Simulation summary

cubic Ru-Ni-Pt-Ti compound RuNiPtTi (No. 216)
functional: r²SCAN
electronic DOS in a window of about ±0.2 eV centered on the Fermi energy: 0.975 states/eV per atom
Fermi velocity averaged over the Fermi surface: 2.295 10⁵ m/s
spin polarization near the Fermi level: -43.31 %
maximum atom-resolved spin moment: 1.265 μB

orthorhombic Zr4NO (No. 65)
functional: MS-B86bl
electronic DOS in a window of about ±0.4 eV centered on the Fermi energy: 0.480 states/eV per atom

GaInAl2N4 (C2/m), +0.75% uniaxial strain along [001]
functional: HSE
calculated electronic band gap: 3.4 eV

orthorhombic Nb-Al compound Nb4Al (No. 69)
functional: revTPSS
remark: doubtful: it includes the strain energy of another functional's geometry
E_form: -0.1 eV per atom

SrMgLiSi2 (P42/mmc), on the lattice of SrMgZnSi2
functional: GGA-PBEsol
calculated electronic band gap: 0.0 eV

orthorhombic Ba-Zn-Cd compound Ba5ZnCd5 (No. 38), -1% biaxial strain in the (001) plane
functional: r²SCAN
length of lattice vector a: 11.44 Å
b lattice parameter: 6.220 Å
cell length c: 10.88 Å
mass per unit volume: 5.639 g/cm³
⟨dNN⟩: 3.280 Å
shortest center-to-vertex distance in the Zn coordination polyhedron: 2.840 Å

Sr3RuO6 (C2/m), -1.5% uniaxial strain along [100]
functional: GGA-PBEsol
net spin moment: 0.2 μ_B/atom

rhombohedral In2B3AsSb4 (No. 160)
functional: r²SCAN
mass per unit volume: 5.921 g/cm³
⟨dNN⟩: 2.332 Å
length of lattice vector a: 3.968 Å
cell length c: 50.84 Å
average distance from the B site to its 4 nearest neighbors: 2.350 Å

trigonal strontium yttrium sulfide SrY2S3 (No. 164), P3m1 order with 33% unlike pairs
functional: r2SCAN-L
calculated electronic band gap: 0.0 eV

orthorhombic manganese chromium boride MnCr2B4 (No. 71)
functional: GGA-PBEsol
E_form: -0.5 eV per atom

orthorhombic Al3InNAs3 (No. 25)
functional: r²SCAN
mass per unit volume: 4.519 g/cm³
⟨dNN⟩: 2.305 Å
length of lattice vector a: 3.868 Å
b lattice parameter: 3.869 Å
cell length c: 10.67 Å
average distance from the N site to its 4 nearest neighbors: 2.074 Å

MnO2 (Pnnm), +1.5% biaxial strain in the (001) plane
functional: GGA-PBEsol
volume: 9 Å³/atom
experiment: unstrained MnO2 (P42/mnm): volume = 9.30 Å³/atom (diffraction)